| compound | symmetry | experimental value | method | result |
|---|---|---|---|---|
| Ge3V5 | I4/mcm, No. 140 | - | revPBE+D3 | spin magnetic moment of V 0.00 μ_B |
| CdI2-type vanadous chloride | - | - | PBEsol | spin magnetic moment of V 2.14 μ_B |
| Co3V | P63/mmc, No. 194 | - | r2SCANh | spin magnetic moment of V 2.15 μ_B; spin magnetic moment of Co 1.76 μ_B |
| Magnéli phase O9V5 | - | - | rev-vdW-DF2 | spin magnetic moment of V 1.21 μ_B |
| BaO11V6 | P63/mmc, No. 194 | - | r2SCAN+D4 | spin magnetic moment of V 1.36 μ_B |
| alpha-IrV | - | - | vdW-DF-cx | spin magnetic moment of V 0.00 μ_B |
| corundum-type vanadium trioxide | - | ordered moment = 1.2 μB (for V) | r2SCAN | spin magnetic moment of V 1.37 μ_B |
| VOCl | Pmmn | ordered moment = 1.3 μB (for V, 2 K, neutron powder diffraction) | PBEsol | spin magnetic moment of V 1.08 μ_B |
| NaV2O5 | Pmmn | - | PBE0 | spin magnetic moment of V 0.39 μ_B |
| lacunar spinel GaSe8V4 | F-43m, No. 216 | - | r2SCANh | spin magnetic moment of V 1.80 μ_B |
| rock-salt vanadium(II) oxide | - | - | rev-vdW-DF2 | spin magnetic moment of V 1.73 μ_B |
| D022 Ni3V | - | - | BEEF-vdW | spin magnetic moment of V 0.00 μ_B; spin magnetic moment of Ni 0.00 μ_B |